Computed values

PBEsol run on SiGe (R3m), -1% biaxial strain in the (11-20) plane finished: strain energy E_s = 2.577 meV per atom, mean in-plane stress (negative in compression) = -1.881 GPa
GFN1-xTB (tight binding) run on ordered In0.375Ga0.625P (P3m1) finished: compression modulus = 71 GPa
PBE run on LiPC2O6 (R32) finished: E_f = -1.24 eV/atom
PBE+U run on Cr2MoO6 (Aea2) finished: largest single-site spin moment (m_max) = 2.960 μ_B
SevenNet-0 (machine-learned potential) run on PtNiAl3 (P3m1) finished: lowest zone-center optical phonon frequency (negative if imaginary) = 110.0 1/cm
LDA (VWN) run on D03 Fe3Ga (Fm-3m), without spin polarization finished: calculated band gap E_g = 0.00 eV
PBEsol run on LiCaHfNbO6 (F-43m) finished: a-axis length = 7.992 angstrom, ρ = 5.392 g cm⁻³, mean nearest-neighbour distance = 2.142 angstrom
PBEsol run on α-tungsten finished: near-Fermi-level density of states (DOS, window half-width ≈ 0.2 eV) = 0.460 states/eV per atom, avg. Fermi velocity v_F = 8.228 10⁵ m/s, arithmetic mean of the Voigt and Reuss shear moduli = 158.6 GPa, Hill Young's modulus E_H = 409.1 GPa, c11 = 547.9 GPa, c12 = 212.5 GPa [experiment: shear modulus 150 GPa, Young's modulus 400 GPa (bcc), C11 502 GPa (single crystal, 298 K), C12 204.95 GPa (bcc)]
optB88-vdW run on platinum disulfide (P-3m1) (remark: doubtful: it relaxed to a cell whose proportions differ from the given one's by over 8%) finished: c33 = 29.82 GPa, c44 = 24.83 GPa, VRH Poisson's ratio = 0.221
MACE-MPA-0 (machine-learned potential) run on copper(I) bromide (Fm-3m) finished: compression modulus = 46 GPa [experiment: CuBr (F-43m): bulk modulus 36.6 GPa (powder, high-pressure neutron diffraction)]
PBEsol+D3 run on Al5P2As3 (R3m) finished: electron band mass = 0.32 m_e
PBE+D3 run on anti-K2NiF4-type Sr4P2O, +4.5% (001) biaxial strain finished: volume = 28.4 Å^3/atom